r2SCAN meta-GGA run on MgAu2Al (P63/mmc), Zn atom occupying an Al lattice site (Zn_{Al}), 1 of 8 replaced finished: substitution energy = 0.36 eV
r2SCAN meta-GGA run on LuSiGeNbO8 (I-4m2) finished: transverse speed of sound in a polycrystal = 3.992 km/s, elastic Debye temperature = 592.6 K
DFT-LDA run on 4H-germanium(0001) surface (P63/mmc), 13.3 Å layer with hydrogen surface passivation finished: ionization energy = 3.86 eV
MS2 run on ordered Al0.25In0.75Sb (P-43m) finished: energy of mixing from InSb and AlSb in the F-43m structure = 6.315 meV/atom
DFT (PBEsol) run on cobalt rhodium oxide (I41/amd), Ga atom occupying a Co lattice site (Ga_{Co}), 1 of 4 replaced finished: lattice constant a = 5.970 Å, lattice constant c = 8.438 Å, mean distance from the doped site to its 4 nearest neighbours = 1.910 Å, change in volume per atom = 0.492 %
DFT (PBE) run on NaCl-type yttrium monoantimonide, Ti atom occupying an Y lattice site (Ti_{Y}), 1 of 16 replaced (remark: doubtful: it includes the strain energy of another functional's geometry) finished: substitution energy = 2.27 eV
PBE+D3(BJ) run on 2H-TaS2 (P63/mmc), As substituting for S, 1 in 16 finished: density of states within about 0.4 eV of the Fermi level = 0.644 states/eV per atom
HSE06@PBE run on chalcopyrite magnesium silicon nitride(110) surface, 8.2 Å thin film finished: calculated band gap = 3.77 eV; vs measured: bulk MgSiN2 (wurtzite-type superstructure, orthorhombic, Pna21): band gap = 5.6 eV (powder, X-ray absorption and emission spectroscopy)
PET-MAD-S 1.6+D3(BJ) (machine-learned potential) run on SrCa2F6 (Immm) (remark: without LO-TO splitting) finished: top optical phonon = 368 cm-1
EAM (force field) run on FeCu (P4/mmm) finished: elastic constant C44 = 68.37 GPa, Poisson's ratio (Hill average) = 0.373, longitudinal speed of sound in a polycrystal = 4.502 km/s, transverse speed of sound in a polycrystal = 2.027 km/s, elastic Debye temperature = 297.3 K
EAM (force field) run on Ag4Al (R-3m) finished: volume = 16.9 Å³/atom
GW (G0W0 from PBE) run on AlGaHfMoO8 (Cm) finished: calculated band gap = 3.51 eV
vdW-DF-cx run on KMgSb(100) surface (P4/nmm), 14.5 Å thin film finished: electron affinity = 2.25 eV
DFT (PBEsol) run on rocksalt lithium chloride(110) surface (Fm-3m), 14.3 Å thin film finished: electron affinity = 1.49 eV
PET-MAD-S 1.6 (machine-learned potential) run on Ga2AlPAs2 (Imm2), (010) surface, 8.0 Å film finished: surface energy = 0.77 J/m2
CHGNet 0.3.0 (machine-learned potential) run on CuPt-ordered InAlP2 (R3m), (11-20) surface, 4.0 Å film finished: surface energy = 0.39 J/m2
DFT (PBE) run on TiSn3S8 (R-3m) finished: energy of formation = -0.62 eV/atom
HSE06@PBE run on CaZn3O4 (Amm2) finished: calculated smallest direct gap = 2.893 eV
DFT (PBE) run on ZrHfCN (R3m), W substituting for Zr, 14.3% W finished: density of states within about 0.4 eV of the Fermi level = 0.244 states/eV per atom
DFT (PBE) run on B2 CoFe (Pm-3m) finished: energy of formation = -0.06 eV/atom
vdW-DF2 run on 1T-hafnium(IV) sulfide (P-3m1), La atom occupying a Hf lattice site (La_{Hf}), 1 of 9 replaced finished: calculated widest gap near the Fermi level = 1.144 eV, calculated gap between filled and empty levels = 0.000 eV; vs measured: undoped HfS2 (P-3m1): band gap = 2.06 eV (20 K, transmittance and thermoreflectance)
GFN1-xTB (tight binding) run on Al4As3P (P-43m) finished: volume = 21.5 Å³/atom
r2SCAN meta-GGA run on TaSe4 (P4/mcc) finished: density of states within about 0.4 eV of the Fermi level = 0.248 states/eV per atom
DFT (PBE) run on B2AsN (P-4m2) finished: volume = 9.7 Å³/atom